Simulation summary

We ran r2SCAN meta-GGA on Y5AgSe8 (I-4) and found that its cell length a is 8.711 Å, its unit-cell parameter c is 8.745 Å, its mass density is 5.927 g cm⁻³, its average nearest-neighbor distance is 2.845 Å, its d_min(Y–first shell) is 2.842 Å and its maximum first-shell Y–neighbour separation r_max is 3.283 Å.

When Sc5SeP4 (R-3m) is calculated with r2SCAN meta-GGA, the cell length a is 3.778 Å, the unit-cell parameter c is 46.41 Å, the mass density is 3.713 g cm⁻³ and the average nearest-neighbor distance is 2.637 Å.

We ran HSE06 hybrid DFT on Cs2Rb2KCuSb2 (R-3m) and found that its cell length a is 6.322 Å, its unit-cell parameter c is 28.98 Å, its mass density is 3.889 g cm⁻³, its average nearest-neighbor distance is 3.293 Å, its d_min(K–first shell) is 3.905 Å and its maximum first-shell K–neighbour separation r_max is 4.315 Å.

We ran r2SCAN meta-GGA on IrNiSi4 (R-3m) (+1.6% uniaxial strain along [0001]) and found that its cell length a is 3.896 Å, its unit-cell parameter c is 19.53 Å, its mass density is 7.050 g cm⁻³, its average nearest-neighbor distance is 2.370 Å, its d_min(Si–first shell) is 2.344 Å and its maximum first-shell Si–neighbour separation r_max is 2.739 Å.

We ran HSE06+D3 on C5H4N2O3S2 (P-1) (at 4 GPa) and found that its cell length a is 5.573 Å, its lattice parameter b is 7.108 Å, its unit-cell parameter c is 8.476 Å, its mass density is 2.223 g cm⁻³, its average nearest-neighbor distance is 1.229 Å and its d_min(N–first shell) is 1.012 Å. Measurements on C5H4N2O3S2 (P-1) find a = 5.833, b = 7.459, c = 9.197 Å (293 K, X-ray diffraction, on the paper's own axes).

We ran r2SCAN meta-GGA on Sc3InAlN5 (R3m) and found that its cell length a is 3.162 Å, its unit-cell parameter c is 38.36 Å, its mass density is 5.199 g cm⁻³, its average nearest-neighbor distance is 2.210 Å, its d_min(Sc–first shell) is 2.223 Å and its maximum first-shell Sc–neighbour separation r_max is 2.248 Å.

When Ba6AlBiSb (P-6) is calculated with r2SCAN meta-GGA, the cell length a is 9.205 Å, the unit-cell parameter c is 5.372 Å, the mass density is 4.978 g cm⁻³ and the average nearest-neighbor distance is 3.607 Å.

We ran HSE06 hybrid DFT on Al4InP2Sb3 (Imm2) (+0.75% uniaxial strain along [001]) and found that its cell length a is 4.188 Å, its lattice parameter b is 21.06 Å, its unit-cell parameter c is 6.015 Å, its mass density is 4.068 g cm⁻³, its average nearest-neighbor distance is 2.491 Å and its d_min(Al–first shell) is 2.375 Å.

We ran DFT (PBEsol) on Rb3ReO4 (Imm2) and found that its cell length a is 6.391 Å, its lattice parameter b is 9.108 Å, its unit-cell parameter c is 5.980 Å, its mass density is 4.833 g cm⁻³ and its average nearest-neighbor distance is 2.155 Å.

We ran r2SCAN meta-GGA on ScRhCoSi2 (I-4m2) and found that its cell length a is 3.861 Å, its unit-cell parameter c is 9.707 Å, its mass density is 6.034 g cm⁻³ and its average nearest-neighbor distance is 2.435 Å.

When La2CoAuC (P4/mmm) is calculated with r2SCAN meta-GGA, the cell length a is 5.370 Å, the unit-cell parameter c is 3.631 Å, the mass density is 8.655 g cm⁻³ and the average nearest-neighbor distance is 2.448 Å.

We ran r2SCAN meta-GGA on Sr3Ga2As4 (C2/m) (+0.5% uniaxial strain along [010]) and found that its cell length a is 14.25 Å, its lattice parameter b is 4.270 Å, its unit-cell parameter c is 10.26 Å, its mass density is 4.699 g cm⁻³, its average nearest-neighbor distance is 2.651 Å and its d_min(As–first shell) is 2.406 Å. Experimentally, unstrained Sr3Ga2As4 (C2/c) has a density of 4.847 g/cm³ (single crystal, 200 K, calculated from X-ray cell).

When Mg2CrTaN4 (P2/m) is calculated with HSE06 hybrid DFT, the cell length a is 5.198 Å, the lattice parameter b is 3.047 Å, the unit-cell parameter c is 5.309 Å, the mass density is 7.042 g cm⁻³, the average nearest-neighbor distance is 2.111 Å and the lattice parameter β (conventional cell) is 108.8 degrees.

We ran HSE06 hybrid DFT on LaMoN3 (P21/m) (-2% biaxial strain in the (001) plane) and found that its cell length a is 5.670 Å, its lattice parameter b is 3.798 Å, its unit-cell parameter c is 8.004 Å, its mass density is 5.592 g cm⁻³, its average nearest-neighbor distance is 1.967 Å and its d_min(La–first shell) is 2.467 Å.

We ran DFT (PBEsol) on Fe3Cu5 (P2/m) (remark: doubtful) and found that its cell length a is 5.109 Å, its lattice parameter b is 3.479 Å, its unit-cell parameter c is 5.122 Å, its mass density is 8.855 g cm⁻³, its average nearest-neighbor distance is 2.473 Å and its lattice parameter β (conventional cell) is 91.18 degrees.

We ran r2SCAN meta-GGA on Sn4HgSeTe4 (I4mm) and found that its cell length a is 4.378 Å, its unit-cell parameter c is 31.98 Å, its mass density is 6.854 g cm⁻³, its average nearest-neighbor distance is 3.031 Å, its d_min(Te–first shell) is 3.081 Å and its maximum first-shell Te–neighbour separation r_max is 3.493 Å.

We ran DFT (PBEsol) on NbRu8 (I4/mmm) and found that its cell length a is 8.103 Å, its unit-cell parameter c is 3.786 Å, its mass density is 12.04 g cm⁻³ and its average nearest-neighbor distance is 2.631 Å.

We ran HSE06 hybrid DFT on CdSe (P42/mnm) and found that its cell length a is 7.478 Å, its unit-cell parameter c is 4.368 Å, its mass density is 5.205 g cm⁻³, its average nearest-neighbor distance is 2.635 Å, its d_min(Cd–first shell) is 2.635 Å and its maximum first-shell Cd–neighbour separation r_max is 2.696 Å. In experiments on CdSe (hexagonal, P63mc), the density is 5.67 g/cm³.

When WMo2S6 (P-6m2) is calculated with r2SCAN+D3(BJ), the cell length a is 3.168 Å, the unit-cell parameter c is 19.08 Å, the mass density is 5.687 g cm⁻³ and the average nearest-neighbor distance is 2.402 Å.

We ran r2SCAN meta-GGA on VS (Pnma) (-0.8% biaxial strain in the (010) plane) and found that its cell length a is 5.804 Å, its lattice parameter b is 3.230 Å, its unit-cell parameter c is 5.714 Å, its mass density is 5.147 g cm⁻³, its average nearest-neighbor distance is 2.315 Å and its d_min(S–first shell) is 2.315 Å. As measured, VS (Pnma) has a = 5.854, b = 3.31, c = 5.825 Å (diffraction, on the paper's own axes). As measured, unstrained VS (hexagonal, P63/mmc) has a density of 4.89 g/cm³ (theoretical density).

We ran DFT (PBEsol) on Co7Ag (P-6m2) and found that its cell length a is 5.048 Å, its unit-cell parameter c is 4.039 Å, its mass density is 9.695 g cm⁻³, its average nearest-neighbor distance is 2.447 Å, its d_min(Ag–first shell) is 2.524 Å and its maximum first-shell Ag–neighbour separation r_max is 2.537 Å.

When Au2NiSn (R3m) is calculated with r2SCAN meta-GGA, the cell length a is 4.295 Å, the unit-cell parameter c is 13.80 Å, the mass density is 12.91 g cm⁻³, the average nearest-neighbor distance is 2.573 Å, the d_min(Au–first shell) is 2.595 Å and the maximum first-shell Au–neighbour separation r_max is 2.990 Å.

When Cu2HgGeSeTe3 (Cm) (+1.2% biaxial strain in the (001) plane) is calculated with r2SCAN meta-GGA, the cell length a is 8.713 Å, the lattice parameter b is 8.731 Å, the unit-cell parameter c is 7.206 Å, the mass density is 6.509 g cm⁻³, the average nearest-neighbor distance is 2.529 Å and the d_min(Hg–first shell) is 2.781 Å.

When C48H20Cl4 (P-1) is calculated with r2SCAN+D3(BJ) (remark: doubtful: two programs disagree under rVV10), the cell length a is 3.977 Å. Experiment gives C48H20Cl4 (P-1) a = 4.074, b = 14.151, c = 14.771 Å (single crystal, 200 K, single-crystal X-ray diffraction, on the paper's own axes).

When Ga4NP3 (P3m1) (+1% uniaxial strain along [1-100]) is calculated with r2SCAN meta-GGA, the cell length a is 3.721 Å, the unit-cell parameter c is 12.13 Å, the mass density is 4.435 g cm⁻³, the average nearest-neighbor distance is 2.204 Å, the d_min(N–first shell) is 1.961 Å and the maximum first-shell N–neighbour separation r_max is 2.243 Å.

When IrNi3Cu6Al2 (P3m1) is calculated with r2SCAN meta-GGA, the cell length a is 4.053 Å, the unit-cell parameter c is 9.939 Å, the mass density is 9.436 g cm⁻³ and the average nearest-neighbor distance is 2.444 Å.

When weberite-type La3NbO7 (Pnma) (+1.2% biaxial strain in the (100) plane) is calculated with r2SCAN meta-GGA, the cell length a is 7.694 Å, the lattice parameter b is 11.30 Å, the unit-cell parameter c is 7.777 Å, the mass density is 6.104 g cm⁻³, the average nearest-neighbor distance is 2.168 Å and the d_min(O–first shell) is 1.931 Å. Measurements on La3NbO7 (Pnma) find a = 7.747, b = 11.149, c = 7.611 Å (diffraction, on the paper's own axes).

We ran DFT (PBEsol) on HfCrAl6 (P4/mmm) and found that its cell length a is 3.846 Å, its unit-cell parameter c is 8.406 Å, its mass density is 5.240 g cm⁻³ and its average nearest-neighbor distance is 2.720 Å.

We ran r2SCAN meta-GGA on TiNbW2Al12 (Pmmm) (+1% uniaxial strain along [100]) and found that its cell length a is 3.842 Å, its lattice parameter b is 7.587 Å, its unit-cell parameter c is 8.386 Å, its mass density is 5.654 g cm⁻³, its average nearest-neighbor distance is 2.693 Å and its d_min(Al–first shell) is 2.678 Å.

When PbRu2S6 (P-31m) (at 2 GPa) is calculated with r2SCAN meta-GGA, the cell length a is 6.522 Å, the unit-cell parameter c is 4.508 Å, the mass density is 6.017 g cm⁻³, the average nearest-neighbor distance is 2.407 Å, the d_min(Ru–first shell) is 2.360 Å and the maximum first-shell Ru–neighbour separation r_max is 2.360 Å.

We ran r2SCAN meta-GGA on BeZn4Se3Te2 (Imm2) and found that its cell length a is 4.065 Å, its lattice parameter b is 4.077 Å, its unit-cell parameter c is 28.77 Å, its mass density is 5.311 g cm⁻³ and its average nearest-neighbor distance is 2.467 Å.

When alpha-As2Te3 (C2/m) is calculated with r2SCAN+D3(BJ), the cell length a is 14.56 Å, the lattice parameter b is 4.019 Å, the unit-cell parameter c is 9.953 Å, the mass density is 6.098 g cm⁻³, the average nearest-neighbor distance is 2.706 Å and the lattice parameter β (conventional cell) is 94.99 degrees. When it is measured, a = 14.4 Å (300 K, on the paper's own axes) and the density is 6 g/cm³ (300 K).